Simulation summary

monoclinic ordered Sb$_2$Te$_{2.5}$S$_{0.5}$ (space group Cm, No. 8)
functional: r2SCAN+rVV10
formation enthalpy: -0.1 eV/atom

monoclinic Zn$_4$(P$_2$S$_6$)$_3$ (space group C2/m, No. 12)
functional: HSE06+D3
formation enthalpy: -0.4 eV/atom

tetragonal Hf$_2$WSi$_2$ (space group P4/mbm, No. 127)
functional: r2SCAN meta-GGA
formation enthalpy: -0.7 eV/atom

monoclinic Ti$_{24}$Mo$_8$C$_{24}$O (space group Pm, No. 6), no spin
functional: r2SCAN meta-GGA
formation enthalpy: -0.8 eV/atom

cubic PdAsS (space group P2$_1$3, No. 198)
functional: r2SCAN meta-GGA
formation enthalpy: -0.4 eV/atom

orthorhombic LiCdBi (space group Pnma, No. 62), no spin
functional: r2SCAN+rVV10
formation enthalpy: -0.3 eV/atom

tetragonal ScCu$_2$Si$_2$ (space group I4/mmm, No. 139)
functional: r2SCAN meta-GGA
formation enthalpy: -0.5 eV/atom

monoclinic Ir$_8$As$_{23}$N (space group Pm, No. 6), no spin
functional: r2SCAN meta-GGA
formation enthalpy: -0.4 eV/atom

monoclinic CaWO$_4$ (space group P2/c, No. 13)
functional: HSE06 hybrid DFT
formation enthalpy: -2.6 eV/atom
experiment: CaWO4 (I41/a): formation enthalpy = -1645.2 kJ/mol, or -2.8418 eV/atom (single crystal, 298 K)

LaPd2Ge (space group Pnma)
functional: r2SCAN meta-GGA
formation enthalpy: -0.9 eV/atom

orthorhombic Ge$_2$SiS$_6$ (space group Ibam, No. 72)
functional: r2SCAN+rVV10
formation enthalpy: -0.5 eV/atom

monoclinic HfO2 (space group P21/c), no spin
functional: r2SCAN+rVV10
formation enthalpy: -3.9 eV/atom
experiment: HfO2 (P21/c): formation enthalpy = -1145 kJ/mol (298 K, Barin thermochemical tables)

trigonal Hf$_2$ZrC$_3$ (space group P$\bar{3}$m1, No. 164)
functional: r2SCAN meta-GGA
formation enthalpy: -1.1 eV/atom

monoclinic Ba$_6$AgIn$_3$ (space group P2$_1$/m, No. 11)
functional: r2SCAN+rVV10
formation enthalpy: -0.4 eV/atom

triclinic Cu$_8$In$_4$Al$_4$OS$_{15}$ (space group P1, No. 1), no spin
functional: HSEsol
formation enthalpy: -0.9 eV/atom

tetragonal Sc$_2$Mg$_2$Cu (space group I4/mmm, No. 139)
functional: r2SCAN meta-GGA
formation enthalpy: -0.1 eV/atom